Computed values

Task: estimate the r2SCAN+rVV10 result for Ca2SnS4 (I-42d).
Answer: volume 26.6 Å3/atom

Q: What does r2SCAN+U+rVV10 give for BiTi2O5 (P-1)?
A: The volume is 12.9 Å3/atom.

Task: estimate the r²SCAN result for Al2B (P-1, no. 2).
Answer: volume 13.0 Å3/atom

As measured, MnAlGe (P4/nmm) has a volume of 15.15 Å³/atom (diffraction).
Q: What does r²SCAN give for Cu2Sb-type MnAlGe?
A: The volume is 14.9 Å3/atom.

Task: estimate the r²SCAN result for CaHfSe3 (Pnma, no. 62).
Answer: volume 24.8 Å3/atom

Q: What does r²SCAN give for Fe4Rh3Pd (P4/mmm)?
A: The volume is 13.5 Å3/atom.

Q: What does r2SCAN+rVV10 give for LaMg2MnGaP4 (Pnma, no. 62)?
A: The volume is 22.9 Å3/atom.

Task: estimate the r2SCAN+rVV10 result for CrHfNSe2 (R-3m, no. 166).
Answer: volume 17.6 Å3/atom